crystal & symmetry & theory & remark & ΔH_f [eV per atom] & expt. \\
\hline
ZrMoGe & No. 62 & WC & doubtful: it includes the strain energy of another functional's geometry & -0.64 & - \\
SnWMoSe6 & No. 8 & r2SCAN+D3(BJ) & - & -0.40 & - \\
Cd2Zn3S3Se2 & No. 160 & r2SCAN+D3(BJ) & doubtful: it includes the strain energy of another functional's geometry & -0.84 & - \\
Mg3La4Co2 & No. 10 & PBEsol & - & -0.11 & - \\
Zn2GeSiAs4 & No. 82 & MS1 & - & -0.18 & - \\
HfZr2Tl6Ga3 & No. 69 & PET-MAD-S 1.6 (machine-learned potential) & - & -0.06 & - \\
Hf2AuSi2 & No. 127 & PBEsol & - & -0.72 & - \\
Pd3S2 & No. 155 & r2SCAN+SOC & doubtful: it includes the strain energy of another functional's geometry & -0.29 & - \\
Ta2NbVW2Mo2 & Cmcm & PET-MAD-S 1.6 (machine-learned potential) & - & -0.08 & - \\
HfMoSi & No. 189 & r2SCAN & - & -0.66 & - \\
NiB & Pnma & r2SCAN+rVV10 & - & -0.25 & NiB (Cmcm): formation enthalpy -46 kJ/mol (quoted from thermochemical reference data) \\
Zr4N5 & No. 87 & HSE06 & doubtful: it includes the strain energy of another functional's geometry & -1.67 & - \\